Computed values

Crystal & Space group & System & Method & Remark & Result & observed \\
\hline
CoRuSi$_{4}$ & No. 166 & - & LDA & - & average DOS within approximately ±0.2 eV of the Fermi level 0.344 states/eV per atom & - \\
Ru (ruthenium metal) & - & - & LDA & - & average DOS within approximately ±0.2 eV of the Fermi level 0.769 states/eV per atom; Fermi-surface average of v$_{F}$ 6.761 10⁵ m/s & - \\
Gd2SeP & R-3m & +1.5% biaxial strain in the (0001) plane & GGA-PBE & doubtful & average DOS within approximately ±0.2 eV of the Fermi level 0.567 states/eV per atom & - \\
BiLaBa & No. 139 & - & LAK & - & average DOS within approximately ±0.2 eV of the Fermi level 1.152 states/eV per atom & - \\
diamond cubic tin & - & - & LDA & doubtful & average DOS within approximately ±0.2 eV of the Fermi level 0.029 states/eV per atom & - \\
BiAgAu$_{2}$ & No. 187 & - & PBE+D3(BJ) & - & average DOS within approximately ±0.2 eV of the Fermi level 0.421 states/eV per atom; Fermi-surface average of v$_{F}$ 8.521 10⁵ m/s & - \\
rock-salt niobium monocarbide & No. 225 & - & GGA-PBE & - & average DOS within approximately ±0.2 eV of the Fermi level 0.372 states/eV per atom; Fermi-surface average of v$_{F}$ 7.988 10⁵ m/s; Hill-averaged shear modulus G$_{H}$ 203.1 GPa; Young's modulus (Voigt–Reuss–Hill average) 497.7 GPa; elastic tensor component C$_{11}$ 662.2 GPa; elastic tensor component C$_{12}$ 121.7 GPa & shear modulus = 198 GPa (room-temperature experiment of Brown et al. 1966), Young's modulus = 580 GPa, C11 = 620 GPa (rock salt, single crystal), C12 = 200 GPa (rock salt, single crystal) \\
AuPd & No. 166 & - & GGA-PBE & - & average DOS within approximately ±0.2 eV of the Fermi level 0.652 states/eV per atom; Fermi-surface average of v$_{F}$ 5.052 10⁵ m/s & - \\
Fe5Rh4Ni & P4/m & - & GGA-PBE & - & average DOS within approximately ±0.2 eV of the Fermi level 1.121 states/eV per atom; DOS spin polarization near E$_{F}$ -81.05 %; max. atomic spin moment m$_{s}$ 3.219 μB & - \\
L11 CuNi & - & - & GGA-PBEsol & - & average DOS within approximately ±0.2 eV of the Fermi level 0.854 states/eV per atom; Fermi-surface average of v$_{F}$ 3.478 10⁵ m/s & - \\
Ti$_{2}$Ru & No. 225 & - & r²SCAN & - & average DOS within approximately ±0.2 eV of the Fermi level 1.363 states/eV per atom & - \\
ZnAg & No. 221 & on the lattice of AgCd & GGA-PBEsol & - & average DOS within approximately ±0.2 eV of the Fermi level 0.264 states/eV per atom; Fermi-surface average of v$_{F}$ 14.59 10⁵ m/s & - \\
L12 Pt$_{3}$Ag & No. 221 & - & LDA & - & average DOS within approximately ±0.2 eV of the Fermi level 0.849 states/eV per atom & - \\
MgZrCl3 & Cmcm & - & GGA-PBE & doubtful: a missing or small moment may come from starting with too little spin, or none & average DOS within approximately ±0.2 eV of the Fermi level 0.893 states/eV per atom & - \\
Si$_{3}$Ge$_{2}$Sn & No. 156 & -1% uniaxial strain along [1-100] & GGA-PBE & - & average DOS within approximately ±0.2 eV of the Fermi level 0.079 states/eV per atom; energy difference ΔE with respect to the unstrained lattice 0.849 meV/atom; stress along the uniaxial loading direction (positive for tension) -0.995 GPa & - \\
AuCu3-type In$_{3}$Y & - & - & LDA (VWN) & doubtful & average DOS within approximately ±0.2 eV of the Fermi level 0.466 states/eV per atom; Fermi-surface average of v$_{F}$ 6.412 10⁵ m/s & - \\
NiTi$_{3}$Si$_{4}$ & No. 6 & -4.5% biaxial strain in the (100) plane & GGA-PBE & - & average DOS within approximately ±0.2 eV of the Fermi level 0.448 states/eV per atom & - \\
WN & Fm-3m & - & r²SCAN & - & average DOS within approximately ±0.2 eV of the Fermi level 0.654 states/eV per atom & - \\
Ru$_{2}$TaTi & No. 225 & - & GGA-PBE & doubtful & average DOS within approximately ±0.2 eV of the Fermi level 0.871 states/eV per atom & - \\
Co$_{6}$WTa & No. 225 & - & revTPSS & doubtful: the average over energy may be far from the value at the Fermi level itself, and can even change the other way & average DOS within approximately ±0.2 eV of the Fermi level 0.881 states/eV per atom & - \\
TaTiPb$_{2}$O$_{6}$ & No. 123 & - & SCAN & - & average DOS within approximately ±0.2 eV of the Fermi level 0.276 states/eV per atom; DOS spin polarization near E$_{F}$ 50.80 % & - \\
Al$_{5}$Co$_{3}$Ni$_{2}$ & No. 187 & - & GGA-PBE & - & average DOS within approximately ±0.2 eV of the Fermi level 0.887 states/eV per atom; DOS spin polarization near E$_{F}$ -57.69 %; max. atomic spin moment m$_{s}$ 1.802 μB & - \\
TiNbSi$_{2}$ & No. 65 & - & LDA & - & average DOS within approximately ±0.2 eV of the Fermi level 0.528 states/eV per atom & - \\
Sn$_{2}$CuAg$_{5}$ & No. 25 & -3% biaxial strain in the (100) plane, other dimensions held & GGA-PBE & - & average DOS within approximately ±0.2 eV of the Fermi level 0.274 states/eV per atom; average of the two in-plane principal stresses (tension taken as positive) -6.538 GPa & - \\
SnGe & F-43m & -0.5% biaxial strain in the (110) plane & LAK & - & average DOS within approximately ±0.2 eV of the Fermi level 0.008 states/eV per atom & - \\
Ge$_{3}$N$_{2}$ & No. 160 & - & r²SCAN & - & average DOS within approximately ±0.2 eV of the Fermi level 0.232 states/eV per atom & - \\
NiPtSi$_{2}$ & No. 31 & -0.75% uniaxial strain along [010] & r²SCAN & - & average DOS within approximately ±0.2 eV of the Fermi level 0.255 states/eV per atom & - \\
WSbF & P-6m2 & - & LDA (VWN) & doubtful & average DOS within approximately ±0.2 eV of the Fermi level 1.077 states/eV per atom & - \\
ordered Zr$_{0.25}$Ti$_{0.75}$Si & No. 47 & - & r²SCAN & - & average DOS within approximately ±0.2 eV of the Fermi level 0.496 states/eV per atom & - \\
SnSeTe & - & sheet, on the lattice of WSeTe & WC & - & average DOS within approximately ±0.2 eV of the Fermi level 0.359 states/eV per atom & - \\
NbTi3Si2Ge2 & Pmmm & -2% uniaxial strain along [001] & r²SCAN & - & average DOS within approximately ±0.2 eV of the Fermi level 0.528 states/eV per atom; energy difference ΔE with respect to the unstrained lattice 2.691 meV/atom; stress along the uniaxial loading direction (positive for tension) -2.757 GPa & - \\
TaPb$_{2}$FeS$_{6}$ & No. 225 & - & GGA-PBE & - & average DOS within approximately ±0.2 eV of the Fermi level 0.609 states/eV per atom; DOS spin polarization near E$_{F}$ -33.19 %; max. atomic spin moment m$_{s}$ 3.207 μB & - \\